DFT results

crystal  space group  case  method  remark  result  observed
2H-MoS$_2$  -  sulfur-site arsenic, +0.75% biaxial strain in the (0001) plane, 1/16 doping  optB88-vdW  -  calculated maximum bandgap in the neighbourhood of the Fermi energy 0.422 eV; calculated E$_{LUMO}$ − E$_{HOMO}$ 0.000 eV  -
CdI2-type SnSe$_2$  -  neutral selenium-on-tin antisite, 27 atoms/cell  HSE06@PBE  -  calculated maximum bandgap in the neighbourhood of the Fermi energy 1.211 eV; calculated E$_{LUMO}$ − E$_{HOMO}$ 1.211 eV  undoped SnSe2 (P-3m1): band gap 1.0 eV
trigonal In$_2$GaP$_3$ (indium gallium phosphide)  P3m1, #156  neutral indium-on-gallium antisite, 24 atoms/cell  HSE06@PBE  -  calculated maximum bandgap in the neighbourhood of the Fermi energy 1.477 eV; calculated E$_{LUMO}$ − E$_{HOMO}$ 1.477 eV  -
orthorhombic Sn$_2$SSe  Pmn2$_1$, #31  -  HSE06  -  calculated maximum bandgap in the neighbourhood of the Fermi energy 1.205 eV; calculated E$_{LUMO}$ − E$_{HOMO}$ 1.205 eV  -
Mg2VBr6  P-31m  Mn substituting for Mg, 1 in 6  BLYP  -  calculated maximum bandgap in the neighbourhood of the Fermi energy 0.836 eV; calculated E$_{LUMO}$ − E$_{HOMO}$ 0.836 eV  -
tetragonal ZrO$_2$  -  zirconium-site vanadium, substituted fraction x = 1/8  PBE0  doubtful  calculated maximum bandgap in the neighbourhood of the Fermi energy 3.523 eV  undoped ZrO2 (tetragonal, P42/nmc): band gap 5.8 eV
orthorhombic Ta$_3$VO$_{10}$ (tantalum vanadium oxide)  Amm2, #38  tantalum-site molybdenum (site 3 of 3), substituted fraction x = 1/9  PBEsol  -  calculated maximum bandgap in the neighbourhood of the Fermi energy 2.109 eV; calculated E$_{LUMO}$ − E$_{HOMO}$ 0.039 eV  -
Cs2AgInCl6 double perovskite  Fm-3m  neutral Cl vacancy, 30-atom cell  PBEsol  -  calculated maximum bandgap in the neighbourhood of the Fermi energy 0.453 eV; calculated E$_{LUMO}$ − E$_{HOMO}$ 0.000 eV  -
2H-SiC  P6$_3$mc, #186  -  HSEsol  -  calculated maximum bandgap in the neighbourhood of the Fermi energy 3.088 eV; calculated E$_{LUMO}$ − E$_{HOMO}$ 3.088 eV  band gap 3.3 eV (2H)
NaCl-type LiH  -  -  PBE0  -  calculated maximum bandgap in the neighbourhood of the Fermi energy 4.660 eV; calculated E$_{LUMO}$ − E$_{HOMO}$ 4.660 eV  -
cubic BaSrMgWO$_6$  F$\bar{4}$3m, #216  neutral strontium-on-tungsten antisite, 40 atoms/cell  PBE  -  calculated maximum bandgap in the neighbourhood of the Fermi energy 2.169 eV; calculated E$_{LUMO}$ − E$_{HOMO}$ 0.043 eV  -
hexagonal perovskite CsMgCl$_3$  -  neutral copper in an interstitial position, 30 atoms/cell  PBE  -  calculated maximum bandgap in the neighbourhood of the Fermi energy 1.815 eV; calculated E$_{LUMO}$ − E$_{HOMO}$ 0.117 eV  undoped CsMgCl3 (P63/mmc): band gap 8.5 eV
GeSi4  Cm  -  PBE  -  calculated maximum bandgap in the neighbourhood of the Fermi energy 0.568 eV; calculated E$_{LUMO}$ − E$_{HOMO}$ 0.568 eV  Si0.8Ge0.2 (alloy, amorphous): optical gap 1.62 eV (film, hydrogenated (a-Si1-xGex:H), glow discharge)
monoclinic SrCaCd$_4$P$_4$ (strontium calcium cadmium phosphide)  C2/m, #12  -  revPBE+D3(BJ)  -  calculated maximum bandgap in the neighbourhood of the Fermi energy 0.880 eV; calculated E$_{LUMO}$ − E$_{HOMO}$ 0.880 eV  -
InS  -  Te substituting for S in a sheet, 1 in 18  HSE06+D3(BJ)  -  calculated maximum bandgap in the neighbourhood of the Fermi energy 2.818 eV; calculated E$_{LUMO}$ − E$_{HOMO}$ 2.818 eV  -
cubic SnSi$_7$ (tin silicide)  P$\bar{4}$3m, #215  -  HSE06@PBE  -  calculated maximum bandgap in the neighbourhood of the Fermi energy 0.795 eV; calculated E$_{LUMO}$ − E$_{HOMO}$ 0.795 eV  -
rhombohedral K$_4$ZnP$_2$ (potassium zinc phosphide)  R$\bar{3}$m, #166  neutral missing zinc atom, (0001)-oriented, in-plane biaxial strain of +1%, supercell size 28 atoms  PBEsol  -  calculated maximum bandgap in the neighbourhood of the Fermi energy 0.875 eV; calculated E$_{LUMO}$ − E$_{HOMO}$ 0.055 eV  -
rutile-type MgF$_2$  -  at a (001) biaxial strain of +1.5%  PBEsol  -  calculated maximum bandgap in the neighbourhood of the Fermi energy 6.596 eV; calculated E$_{LUMO}$ − E$_{HOMO}$ 6.596 eV  unstrained MgF2 (P42/mnm): optical gap 11.8 eV (single crystal)
triclinic InGa$_3$Al$_2$P$_2$As$_4$  P1, #1  -  PBE+D4  -  calculated maximum bandgap in the neighbourhood of the Fermi energy 1.069 eV; calculated E$_{LUMO}$ − E$_{HOMO}$ 1.069 eV  -
rhombohedral Pb$_4$S$_2$SeTe  R3m, #160  -  PBE  -  calculated maximum bandgap in the neighbourhood of the Fermi energy 0.544 eV; calculated E$_{LUMO}$ − E$_{HOMO}$ 0.544 eV  -
trigonal MgZnSe$_2$ (magnesium zinc selenide)  P3m1, #156  -  HSE06+D3(BJ)  -  calculated maximum bandgap in the neighbourhood of the Fermi energy 2.653 eV; calculated E$_{LUMO}$ − E$_{HOMO}$ 2.653 eV  -
trigonal K$_2$PdC$_2$ (potassium palladium carbide)  P$\bar{3}$m1, #164  neutral missing carbon atom, 30 atoms/cell  HSE06  doubtful  calculated maximum bandgap in the neighbourhood of the Fermi energy 1.399 eV  K2PdC2 (P-3m1): optical gap 2.55 eV (at the absorption edge's inflection point, at an unstated temperature, by diffuse reflectance, on a powder)
monoclinic LuScSi$_2$O$_7$  C2, #5  -  HSEsol  -  calculated maximum bandgap in the neighbourhood of the Fermi energy 6.540 eV; calculated E$_{LUMO}$ − E$_{HOMO}$ 6.540 eV  -
SiO2  C2  neutral Si vacancy (site 1 of 3), 24-atom cell  PBE0@PBE  -  calculated maximum bandgap in the neighbourhood of the Fermi energy 3.445 eV; calculated E$_{LUMO}$ − E$_{HOMO}$ 2.893 eV; net magnetic moment of the simulation cell (spin only) 4 μB; maximum site-projected spin moment 0.599 μB  undoped SiO2 (amorphous): band gap 8.8 eV (photoconductivity threshold taken as the gap)
beta-Si$_3$N$_4$  -  -  PBE+D3  -  calculated maximum bandgap in the neighbourhood of the Fermi energy 4.321 eV; calculated E$_{LUMO}$ − E$_{HOMO}$ 4.321 eV  Si3N4 (amorphous): band gap 5.0 eV (298 K)
zinc-blende InP  F$\bar{4}$3m, #216  -  HSE06  -  calculated maximum bandgap in the neighbourhood of the Fermi energy 1.337 eV; calculated E$_{LUMO}$ − E$_{HOMO}$ 1.337 eV  band gap 1.34 eV (zincblende, 298 K, direct)
monoclinic SrMn$_2$O$_4$ (strontium manganese oxide)  C2/c, #15  -  HSEsol  -  calculated maximum bandgap in the neighbourhood of the Fermi energy 3.756 eV; calculated E$_{LUMO}$ − E$_{HOMO}$ 3.756 eV; maximum site-projected spin moment 3.217 μB  -
rhombohedral HfSiC$_2$  R3m, #160  neutral missing silicon atom, 28 atoms/cell  r2SCAN  doubtful  calculated maximum bandgap in the neighbourhood of the Fermi energy 0.383 eV  -
Zn3SSeTe  P3m1  -  HSE06@PBE  -  calculated maximum bandgap in the neighbourhood of the Fermi energy 1.118 eV; calculated E$_{LUMO}$ − E$_{HOMO}$ 1.118 eV  -
orthorhombic YSc$_2$InN$_4$ (yttrium scandium indium nitride)  Pmmm, #47  -  PBEsol  -  calculated maximum bandgap in the neighbourhood of the Fermi energy 0.591 eV; calculated E$_{LUMO}$ − E$_{HOMO}$ 0.591 eV  -
orthorhombic LiC (lithium carbide)  Immm, #71  neutral missing lithium atom, 32 atoms/cell  PW91  -  calculated maximum bandgap in the neighbourhood of the Fermi energy 3.364 eV; calculated E$_{LUMO}$ − E$_{HOMO}$ 0.000 eV  -
monoclinic InGa$_3$O$_6$ (indium gallium oxide)  Cm, #8  neutral missing oxygen atom (site 2 of 6), 30 atoms/cell  PBE  -  calculated maximum bandgap in the neighbourhood of the Fermi energy 1.730 eV; calculated E$_{LUMO}$ − E$_{HOMO}$ 1.730 eV  (In0.25Ga0.75)2O3 (alloy): band gap 4.55 eV (film)